First-principles data

NbWTe4 in P-6m2 / vdW-DF-cx / cell volume per atom 25.3 Å³ per atom
tin monoxide in Pmn21, under biaxial strain of +1.2% in the (010) plane / LDA / cell volume per atom 18.1 Å³ per atom [observed: unstrained SnO (P4/nmm): volume = 17.46 Å³/atom (diffraction)]
cobalt(II) sulfide in P63/mmc, P = 7.5 GPa / LDA / cell volume per atom 11.2 Å³ per atom [observed: CoS (P63/mmc) at ambient pressure: volume = 12.66 Å³/atom (diffraction)]
S2 Se2 Ta1 Ti1 in P-6m2 / PBE+D3(BJ) / cell volume per atom 19.9 Å³ per atom
ordered InP0.25As0.75 in Pmm2, under biaxial strain of +3.6% in the (001) plane / GFN1-xTB (tight binding) / cell volume per atom 28.2 Å³ per atom
C2 Cr1 Ti1 in P4/mmm / PBE / cell volume per atom 9.4 Å³ per atom
InAlSb2 in P3m1 / PET-OMat-S+D3(BJ) (machine-learned potential) / cell volume per atom 32.0 Å³ per atom
gold dioxide in Fmmm / LDA / cell volume per atom 14.0 Å³ per atom
cubic silver oxide in Pn-3m, under biaxial strain of -1.6% in the (001) plane / MACE-MPA-0+D3(BJ) (machine-learned potential) / cell volume per atom 18.0 Å³ per atom [observed: unstrained Ag2O (Pn-3m): volume = 17.50 Å³/atom (diffraction)]
InGa3Sb4 in Amm2, at 1 GPa / PET-OMat-S (machine-learned potential) / cell volume per atom 30.9 Å³ per atom
RbAlSiO4 in P63 / r2SCAN / cell volume per atom 15.1 Å³ per atom
Cl1 H2 Y1 in P6/mmm / PET-OMAD-S (machine-learned potential) / cell volume per atom 16.3 Å³ per atom